Cs3Cd2Tl10 (I4mm) was studied in DFT (r2SCAN), where its formation energy per atom equals -0.1 eV per atom.

ReF5 (I4/m) was studied in r2SCAN+rVV10, where its formation energy per atom equals -2.3 eV per atom.

orthorhombic lithium manganate (Imma, orthorhombic) was studied in r2SCAN+U, where its formation energy per atom equals -2.1 eV per atom. Experimentally, LiMn2O4 (Fd-3m) has a formation enthalpy of -1381 kJ/mol (298 K).

Within rev-vdW-DF2, cubic tin tetrahydride (Fd-3m, cubic) is found to have a formation energy per atom of 0.2 eV per atom.

orthorhombic In5P3S3 (Pmm2, orthorhombic) was studied in r2SCAN+rVV10, where its formation energy per atom equals -0.5 eV per atom.

Within DFT (r2SCAN), GdRh3 (P63/mmc) is found to have a formation energy per atom of -0.6 eV per atom.

rhombohedral Bi2Ag3K3 (R-3m, rhombohedral) was studied in DFT (r2SCAN), where its formation energy per atom equals -0.3 eV per atom.

Within r2SCAN+rVV10, tetragonal PbTlF3 (P4/nmm, tetragonal) is found to have a formation energy per atom of -2.3 eV per atom.